Formula; Symmetry; System; Functional; Remark; Result; experiment
Ni2GaSi2; P63/mmc; -; r2SCAN; -; bulk modulus 152 GPa; -
MoS4Tl2; Pnma, No. 62; -; r2SCAN+rVV10; -; atomic volume 27.1 Å³ per atom; -
O2Ti; P-31m, No. 162; -; HSE06; -; ΔH_f -3.10 eV atom⁻¹; O2Ti (rutile, P42/mnm): formation enthalpy = -945 kJ/mol (298 K)
hexagonal H3NdO3; -; -; r2SCAN; 4f moments left out; net spin moment 0.00 μ_B/atom; -
cristobalite-like GeSe2; I-42d; -; HSE06 with spin-orbit coupling; -; calculated band-gap energy 2.29 eV; GeSe2 (amorphous, glass): optical gap = 2.24 eV (approximate)
Be2GeS4; I-4, No. 82; -; r2SCAN; -; electronic contribution to the dielectric constant from r2SCAN 5.62; -
BHO2; Cc, No. 9; -; r2SCAN; -; atomic volume 7.0 Å³ per atom; BHO2 (P21/c): volume = 8.87 Å³/atom (diffraction)
MgTe9; C2; temperature: 600, bands: hse06, carriers: holes, doping: 19; phonons at Γ and the response to a field (r2SCAN+rVV10); -; "zero-frequency dielectric constant ε(0) given to AMSET 36.6; effective polar phonon energy 11 meV"; -
TlHg3Cd3GeAs3S12; R3; (02-21) surface; r2SCAN+rVV10; -; specific surface energy 0.47 J/m2; -
BaO3Tc; Pm-3m, No. 221; -; HSE06; -; ΔH_f -2.26 eV atom⁻¹; -
PdGa2; Fm-3m; spin-orbit: if heavy; r2SCAN with the coupling to phonons; -; Sommerfeld constant from r2SCAN with any spin-orbit coupling correction included 4.57 mJ/(mol K²); -
MoRe2Ta; Fm-3m, No. 225; -; r2SCAN; -; "⟨ε_2^inter⟩ (λ = 800–2500 nm) 61.0; average 700–1350 nm optical absorption per particle volume for a small spherical nanoparticle in water 2.6 μm² per μm³; average 400–700 nm optical absorption per particle volume for a small spherical nanoparticle in water 10.4 μm² per μm³"; -
AsBO3; Pna2_1, No. 33; -; r2SCAN; -; "shear modulus μ 9 GPa; Young's modulus (Y) 21 GPa"; -
pyrochlore Gd2Ge2O7; -; -; r2SCAN, with HSE06's ε∞; -; highest phonon frequency at Γ with the non-analytical term correction 725 1/cm; -
B6LaNb2; Immm, No. 71; -; r2SCAN; -; electrical resistivity at 300 K 24.3 μΩ·cm; -
As2Cd; I4_122, No. 98; temperature: 300, grain: 50; Boltzmann equation in PET-MAD, on a structure that the potential relaxed and DFT didn't; -; "average lattice thermal conductivity at 300 K from the Boltzmann transport equation with a machine-learned potential 3.16 W/(m·K); maximum directional lattice thermal conductivity κ_lat at T = 300 K (BTE with MLIP force constants) 4.43 W/(m·K); smallest principal value of the MLIP-based BTE lattice thermal conductivity tensor at 300 K 2.53 W/(m·K); ratio of κ_L along the most conductive direction to that along the least conductive at 300 K (Boltzmann transport, ML interatomic potential) 1.75; average isotopically pure lattice thermal conductivity at 300 K (BTE, machine-learning potential) 3.18 W/(m·K); mode-averaged relative phonon linewidth ⟨Γ/ω⟩ (MLFF + BTE, 300 K) 1.92 %"; -